DFT results

* orthorhombic lead(II) zirconate (No. 38): PBE lattice constant a 4.165 Å, b 5.926 Å, unit-cell edge length c 6.080 Å, theoretical density 7.666 g cm⁻³, mean distance to the closest neighbouring atom 2.113 Å, minimum first-shell coordination distance d_min of Pb 2.381 Å [experiment: a = 4.134, b = 5.89, c = 5.897 Å (diffraction, on the paper's own axes); PbZrO3 (Pbam): density 8.3 g/cm³]
* monoclinic GePb₄Sn₃ (No. 3), +1% axial strain in the [001] direction: r²SCAN lattice constant a 6.600 Å, b 6.635 Å, unit-cell edge length c 6.750 Å, theoretical density 7.065 g cm⁻³, mean distance to the closest neighbouring atom 2.809 Å, minimum first-shell coordination distance d_min of Pb 2.790 Å
* orthorhombic Ge₃Si₇W₅ (No. 42): PBE lattice constant a 4.618 Å, b 23.09 Å, unit-cell edge length c 7.990 Å, theoretical density 10.40 g cm⁻³, mean distance to the closest neighbouring atom 2.620 Å, minimum first-shell coordination distance d_min of Ge 2.617 Å
* orthorhombic NiPt₅Si₃ (No. 38): PBEsol lattice constant a 3.485 Å, b 11.26 Å, unit-cell edge length c 6.396 Å, theoretical density 14.79 g cm⁻³, mean distance to the closest neighbouring atom 2.390 Å
* monoclinic C₃HfN₃Ti₅ (No. 8), biaxially strained by +1.2% in the (100) plane: r²SCAN lattice constant a 13.34 Å, b 3.102 Å, unit-cell edge length c 6.217 Å, theoretical density 6.581 g cm⁻³, mean distance to the closest neighbouring atom 2.124 Å, minimum first-shell coordination distance d_min of N 2.101 Å
* Mg2Pt (P6222): r²SCAN lattice constant a 5.432 Å, unit-cell edge length c 13.16 Å, theoretical density 7.219 g cm⁻³, mean distance to the closest neighbouring atom 2.720 Å, minimum first-shell coordination distance d_min of Mg 2.682 Å, maximum first-shell bond length around magnesium 3.535 Å
* LaSb5O12 (R-3m), -1.2% biaxial strain in the (0001) plane: PBEsol lattice constant a 7.233 Å, unit-cell edge length c 16.64 Å, theoretical density 6.211 g cm⁻³, mean distance to the closest neighbouring atom 2.020 Å, minimum first-shell coordination distance d_min of O 1.980 Å, maximum first-shell bond length around oxygen 1.997 Å [experiment: unstrained LaSb5O12 (R-3m): a = 7.271, c = 16.467 Å (single crystal, 295 K, single-crystal XRD)]
* hexagonal Ge₂NbTl (No. 186): PBE lattice constant a 3.492 Å, unit-cell edge length c 16.64 Å, theoretical density 8.366 g cm⁻³, mean distance to the closest neighbouring atom 2.704 Å
* monoclinic HfI₂P₂Sn (No. 6), biaxially strained by -1% in the (100) plane: PBE+D3(BJ) lattice constant a 6.140 Å, b 3.836 Å, unit-cell edge length c 6.954 Å, theoretical density 6.217 g cm⁻³, mean distance to the closest neighbouring atom 2.675 Å, minimum first-shell coordination distance d_min of P 2.541 Å
* rhombohedral GeSi₇Sn₂ (No. 160), biaxially strained by +1.5% in the (0001) plane: r²SCAN lattice constant a 4.080 Å, unit-cell edge length c 49.10 Å, theoretical density 3.565 g cm⁻³, mean distance to the closest neighbouring atom 2.411 Å, minimum first-shell coordination distance d_min of Ge 2.471 Å, maximum first-shell bond length around germanium 2.649 Å
* monoclinic Al₅Ni (No. 12), biaxially strained by +3% in the (001) plane: r²SCAN lattice constant a 4.844 Å, b 8.540 Å, unit-cell edge length c 4.636 Å, theoretical density 3.579 g cm⁻³, mean distance to the closest neighbouring atom 2.692 Å, minimum first-shell coordination distance d_min of Ni 2.680 Å
* hexagonal InPbTi₆ (No. 187): LDA lattice constant a 5.791 Å, unit-cell edge length c 4.693 Å, theoretical density 7.423 g cm⁻³, mean distance to the closest neighbouring atom 2.848 Å, minimum first-shell coordination distance d_min of In 2.896 Å, maximum first-shell bond length around indium 2.900 Å
* orthorhombic AuIn₄Ni₆Pd (No. 25), biaxially strained by +0.8% in the (001) plane: PBE lattice constant a 4.455 Å, b 5.234 Å, unit-cell edge length c 8.816 Å, theoretical density 9.007 g cm⁻³, mean distance to the closest neighbouring atom 2.569 Å, minimum first-shell coordination distance d_min of Pd 2.536 Å
* monoclinic AlAs₃GaIn (No. 8), +0.5% axial strain in the [001] direction: PBEsol lattice constant a 13.60 Å, b 4.098 Å, unit-cell edge length c 5.838 Å, theoretical density 4.928 g cm⁻³, mean distance to the closest neighbouring atom 2.481 Å, minimum first-shell coordination distance d_min of As 2.450 Å
* monoclinic K₂NbO₆Ta (No. 6), +1.5% axial strain in the [001] direction: PBEsol lattice constant a 3.983 Å, b 3.969 Å, unit-cell edge length c 8.107 Å, theoretical density 5.806 g cm⁻³, mean distance to the closest neighbouring atom 2.099 Å, minimum first-shell coordination distance d_min of O 1.895 Å
* orthorhombic MoNb₂S₈W (No. 25), biaxially strained by +3% in the (010) plane: r2SCAN+rVV10 lattice constant a 3.356 Å, b 11.91 Å, unit-cell edge length c 5.820 Å, theoretical density 5.155 g cm⁻³, mean distance to the closest neighbouring atom 2.458 Å, minimum first-shell coordination distance d_min of Mo 2.452 Å
* tetragonal BGaIn₆N₈ (No. 111): PBEsol lattice constant a 4.744 Å, unit-cell edge length c 9.503 Å, theoretical density 6.845 g cm⁻³, mean distance to the closest neighbouring atom 1.935 Å
* trigonal C₆Si₃TaTi₂ (No. 156): PBEsol lattice constant a 3.185 Å, unit-cell edge length c 16.02 Å, theoretical density 5.111 g cm⁻³, mean distance to the closest neighbouring atom 1.946 Å
* monoclinic Pb₄SSe₂Te (No. 8): PBEsol lattice constant a 14.40 Å, b 4.340 Å, unit-cell edge length c 7.505 Å, theoretical density 8.244 g cm⁻³, mean distance to the closest neighbouring atom 3.021 Å, β (conventional cell) 99.93 °
* orthorhombic FeIrP (No. 38): PBE lattice constant a 3.667 Å, b 10.52 Å, unit-cell edge length c 5.985 Å, theoretical density 12.04 g cm⁻³, mean distance to the closest neighbouring atom 2.258 Å, minimum first-shell coordination distance d_min of Ir 2.264 Å
* monoclinic GeNi₂Pt₂Si₃ (No. 6): PBE lattice constant a 5.464 Å, b 3.496 Å, unit-cell edge length c 5.918 Å, theoretical density 9.760 g cm⁻³, mean distance to the closest neighbouring atom 2.369 Å, β (conventional cell) 90.22 °
* monoclinic F₅Li₂Mn (No. 15), +1% axial strain in the [010] direction: PBEsol (remark: not the ground state) lattice constant a 9.951 Å, b 5.008 Å, unit-cell edge length c 7.372 Å, theoretical density 3.210 g cm⁻³, mean distance to the closest neighbouring atom 1.877 Å, minimum first-shell coordination distance d_min of F 1.845 Å [experiment: F5Li2Mn (C2/c): a = 10.016, b = 4.948, c = 7.408 Å (on the paper's own axes)]
* AlBP₂, freestanding sheet: PBEsol lattice constant a 3.478 Å, b 6.321 Å, mean distance to the closest neighbouring atom 1.963 Å, geometric thickness (center to center of the outermost atoms) 0.000 Å
* monoclinic HfN₄Nb₂Zr (No. 10), biaxially strained by +0.8% in the (001) plane: PBEsol lattice constant a 5.481 Å, b 3.176 Å, unit-cell edge length c 5.423 Å, theoretical density 9.567 g cm⁻³, mean distance to the closest neighbouring atom 2.222 Å, minimum first-shell coordination distance d_min of Hf 2.214 Å